formula & space group & case & experiment & theory & remark & result \\
\hline
PtSeO$_{4}$ & Cmcm, orthorhombic & - & - & evGW@r2SCAN & - & theoretical smallest direct gap 1.578 eV \\
C$_{8}$H$_{10}$ & Pbca, orthorhombic & (100) in-plane biaxial strain of -1.5% & - & r2SCAN+D3(BJ) & - & strain energy per atom 0.166 meV atom⁻¹; average in-plane stress (tensile positive) -0.183 GPa \\
MnMoPtNi & Pmmm, orthorhombic & fixed VMoPtNi cell & - & GGA-PBEsol & doubtful & theoretical band gap 0.00 eV \\
In$_{2}$PbCl$_{2}$Br$_{2}$ & C2/m, monoclinic & +2.4% biaxial strain in (001), no Poisson relaxation & - & DFT-LDA & - & hole effective mass m$_{h}$* harmonically averaged over directions 0.829 m0 \\
CoAg & R$\bar{3}$m, rhombohedral & NM calculation & - & HSE & - & N(E) within ~0.4 eV of E$_{F}$ 0.815 states/eV per atom \\
CaFeCoC$_{2}$ & I$\bar{4}$m2, tetragonal & - & - & GGA-PBEsol & - & N(E) within ~0.2 eV of E$_{F}$ 0.416 states/eV per atom; Voigt–Reuss–Hill shear modulus 84.37 GPa; E$_{VRH}$ 211.2 GPa; stiffness matrix element C11 357.0 GPa; stiffness matrix element C12 116.6 GPa; stiffness matrix element C13 57.64 GPa \\
La$_{2}$TiNiO$_{6}$ & R$\bar{3}$, rhombohedral & - & La2TiNiO6 (P21/c): ordered moment 2.05 μB (for Ni, 1.5 K, neutron powder diffraction) & GGA-PBEsol & - & maximum site-projected spin moment 1.506 μ_B \\
KTlO & C2/m, monoclinic & +0.8% [100] uniaxial strain & unstrained KTlO (C2/m): volume 23.41 Å³/atom (diffraction) & HSE & - & cell volume per atom 24.1 A^3/atom \\
Hf$_{2}$NbS$_{3}$Te$_{3}$ & P3m1, trigonal & (0001) in-plane biaxial strain of -3% & - & HSE12 & - & theoretical band gap 0.00 eV \\
W2Si3C5 & Imm2 & +3% uniaxial strain along [010] & - & MACE-MPA-0 (machine-learned potential) & - & strain energy per atom 6.198 meV atom⁻¹; uniaxial tensile stress (negative in compression) 5.708 GPa \\
FeTi2Ga2 & P4/mbm & - & - & GGA-PBEsol & - & cell volume per atom 14.7 A^3/atom \\
Na2ZnSiTe4 & I-4 & - & - & TASK & - & theoretical smallest direct gap 3.003 eV \\
B1 scandium phosphide & - & - & volume 18.74 Å³/atom (diffraction) & GGA-PBEsol & - & cell volume per atom 18.1 A^3/atom \\
CaAl$_{2}$Te$_{4}$ & I422, tetragonal & (110) in-plane biaxial strain of +3% & - & HSE & - & unit cell dimension a 8.204 Å; lattice constant c 6.877 Å; mass per unit volume 4.341 g/cm^3; mean nearest-neighbour distance 2.755 Å; shortest center-to-vertex distance in the Te coordination polyhedron 2.635 Å; longest Te–X distance (X = first-shell neighbor) 2.651 Å \\
RbCaSbBr$_{6}$ & P$\bar{3}$1c, trigonal & - & - & r²SCAN & - & theoretical band gap 3.53 eV \\
Rh$_{4}$NiAgAl$_{6}$ & C2/m, monoclinic & - & - & MACE-MPA-0 (machine-learned potential) & without LO-TO splitting & highest Γ-point phonon frequency 345 cm^-1 \\